{"compound": "rhombohedral BaLaNO", "space_group": "R3m, rhombohedral", "system": "+1.5% (10-10) biaxial strain", "method": "r2SCAN meta-GGA", "strain energy [meV atom⁻¹]": 3.250, "half-trace of the in-plane stress tensor (compression negative) [GPa]": 1.833}
{"compound": "tetragonal CdZn3O4", "space_group": "P-4m2, tetragonal", "method": "HSE06 hybrid DFT", "computed lowest direct bandgap [eV]": 1.828, "experimental value": "CdZn3O4 (alloy, P63mc): band gap = 2.46 eV (film, near-band-edge luminescence)"}
{"compound": "YLaAl2Si2", "space_group": "P-3m1", "method": "r2SCAN meta-GGA", "ab-plane electron-phonon resistivity at 300 K [uOhm cm]": 21.71, "ρph(300 K) along c [uOhm cm]": 37.07, "λe-ph": 0.177, "electron mean free path λ (300 K) [nm]": 14.09}
{"compound": "tetragonal PbCl4", "space_group": "I-42m, tetragonal", "system": "at p = 6 GPa", "method": "sX-LDA", "computed lowest direct bandgap [eV]": 2.014}
{"compound": "rhombohedral NiB4", "space_group": "R-3m, rhombohedral", "method": "DFT (PBEsol)", "bulk modulus B0 [GPa]": 262}
{"compound": "monoclinic Hf2TiNbN4", "space_group": "P2/m, monoclinic", "method": "r2SCAN+SOC", "mean atomic volume [A^3/atom]": 10.9}
{"compound": "monoclinic Sn2TeSe5S", "space_group": "Cm, monoclinic", "method": "MS0", "harmonic average of the effective mass of holes over crystal directions [m0]": 0.656}
{"compound": "Nb3Ir", "space_group": "Pm-3n", "method": "DFT-LDA", "ΔEf [eV atom⁻¹]": -0.42}